formula, space group, case, method, result, expt.
orthorhombic Cd₄S₃Se, Amm2, uniaxial strain ε = +1.5% along [010], PBE, lattice constant a 4.244 Å; lattice constant b 8.611 Å; lattice constant c 11.87 Å; density 4.785 g/cm³; mean distance to the nearest neighbour 2.587 Å; shortest distance from Cd to its first shell of neighbours 2.571 Å, -
tetragonal tin tetrafluoride, I4/mmm, +0.8% (001) biaxial strain, r²SCAN+D3(BJ), lattice constant a 4.105 Å; density 4.986 g/cm³; mean distance to the nearest neighbour 1.959 Å; longest distance from F to its first shell of neighbours 2.052 Å; strain normal to the (001) plane -0.064 %, "unstrained SnF4 (tetragonal, I4/mmm): a = 4.05, c = 7.93 Å, density 4.78 g/cm³ (298 K)"
β′-AgZn, Pm-3m, -, r2SCAN, lattice constant a 3.146 Å; density 9.242 g/cm³; mean distance to the nearest neighbour 2.724 Å, a = 3.156 Å (CsCl type)
hexagonal Co₃Ti₃GeSi₂, P6̄2m, -0.8% (0001) biaxial strain, PBE, lattice constant a 6.002 Å; lattice constant c 3.804 Å; density 6.286 g/cm³; mean distance to the nearest neighbour 2.412 Å; shortest distance from Ge to its first shell of neighbours 2.413 Å; longest distance from Ge to its first shell of neighbours 2.662 Å, -
triclinic Na₅H₇Se₄O₁₈, P1̄, -, r2SCAN, lattice constant a 5.923 Å; lattice constant b 7.238 Å; lattice constant c 9.835 Å; density 3.042 g/cm³; mean distance to the nearest neighbour 1.504 Å; shortest distance from Na to its first shell of neighbours 2.265 Å, "a = 5.954 Å (diffraction, on the paper's own axes)"
tetragonal MoTiSr₃O₇, I4mm, -, PBE, lattice constant a 3.941 Å; lattice constant c 20.81 Å; density 5.330 g/cm³; mean distance to the nearest neighbour 2.131 Å, -
tetragonal AlInSb₂, P4̄m2, -1% (110) biaxial strain, PBEsol, lattice constant a 4.488 Å; lattice constant c 6.260 Å; density 5.076 g/cm³; mean distance to the nearest neighbour 2.708 Å; shortest distance from In to its first shell of neighbours 2.796 Å; longest distance from In to its first shell of neighbours 2.796 Å, -
AgLaNb2O7, I-4m2, at 10 GPa, PBEsol, lattice constant a 3.831 Å; lattice constant c 19.95 Å; density 6.179 g/cm³; mean distance to the nearest neighbour 1.994 Å; shortest distance from O to its first shell of neighbours 1.782 Å; longest distance from O to its first shell of neighbours 2.195 Å, -
orthorhombic Ni₆MnNb₂As₄, Pmn2₁, -, PBE, lattice constant a 3.641 Å; lattice constant b 9.218 Å; lattice constant c 10.61 Å, -
trigonal HgSiN₂, P3m1, 10 GPa, PBE, lattice constant a 3.055 Å; lattice constant c 5.885 Å; density 8.962 g/cm³; mean distance to the nearest neighbour 1.836 Å; shortest distance from N to its first shell of neighbours 1.622 Å; longest distance from N to its first shell of neighbours 1.878 Å, -
rhombohedral AlGa₃InSb₅, R3m, +1% (0001) biaxial strain, PBE, lattice constant a 4.504 Å; lattice constant c 54.34 Å; density 5.007 g/cm³; mean distance to the nearest neighbour 2.712 Å; shortest distance from Ga to its first shell of neighbours 2.690 Å; longest distance from Ga to its first shell of neighbours 2.737 Å, -
Hf3NbO8, Pmm2, -, PBE, lattice constant a 3.587 Å; lattice constant b 7.162 Å; lattice constant c 5.199 Å; density 9.404 g/cm³; mean distance to the nearest neighbour 2.050 Å; shortest distance from Nb to its first shell of neighbours 2.026 Å, -
tetragonal PTO, P4mm, +1.2% (001) biaxial strain, LDA, lattice constant a 3.911 Å; lattice constant c 3.960 Å; density 8.307 g/cm³; mean distance to the nearest neighbour 2.013 Å; shortest distance from O to its first shell of neighbours 1.800 Å; longest distance from O to its first shell of neighbours 1.970 Å, "unstrained PbTiO3 (P4mm): density 7.9 g/cm³ (single crystal); unstrained PbTiO3 (tetragonal perovskite, P4mm): a = 3.902, c = 4.156 Å (single crystal, 298 K, neutron diffraction)"
trigonal MoTaHfC₃, P3̄m1, 10 GPa, r2SCAN, lattice constant a 3.146 Å; lattice constant c 15.33 Å; density 12.42 g/cm³; mean distance to the nearest neighbour 2.203 Å; shortest distance from C to its first shell of neighbours 2.157 Å; longest distance from C to its first shell of neighbours 2.285 Å, -
α-quartz silicon dioxide, P3₂21, -, LDA, lattice constant a 4.852 Å; lattice constant c 5.350 Å; density 2.744 g/cm³; mean distance to the nearest neighbour 1.603 Å; shortest distance from O to its first shell of neighbours 1.603 Å; longest distance from O to its first shell of neighbours 1.608 Å, "a = 4.913, c = 5.405 Å (low quartz (α quartz)), density 2.651 g/cm³ (β-quartz (low-temperature, trigonal), single crystal, 293 K)"
orthorhombic Zr₂SnHfO₆S₂, Fmm2, -, PBEsol, lattice constant a 7.254 Å; lattice constant b 7.524 Å; lattice constant c 12.71 Å; density 6.125 g/cm³; mean distance to the nearest neighbour 2.078 Å, -